Compound  Symmetry  measured  Method  Calculated Eg [eV]
rhodium diarsenide (RhAs₂)  P2₁/c  optical gap 1.15 eV (powder, 298 K, diffuse reflectance)  r2SCAN  0.43
GaCr4Te8  F-43m  -  HSE06  0.00
Sr₆YAl(BO₃)₆  R3̄  -  r²SCANh  6.66
orthorhombic indium monosulfide  Pnnm  band gap 1.9 eV (single crystal, 300 K, optical measurements)  HSE06  1.88
cesium tribromide (CsBr₃)  Pnma  -  DD-RSH-CAM with spin-orbit coupling  4.81
ordered ZnTe₀.₂₅Se₀.₇₅  P4̄3m  -  DD-r²SCANH with spin-orbit coupling  2.28
Sr₅Si₂N₆  C2/c  -  DD-r²SCANH with spin-orbit coupling  3.08
HfGe2O6  P-31m  -  HSE06  5.87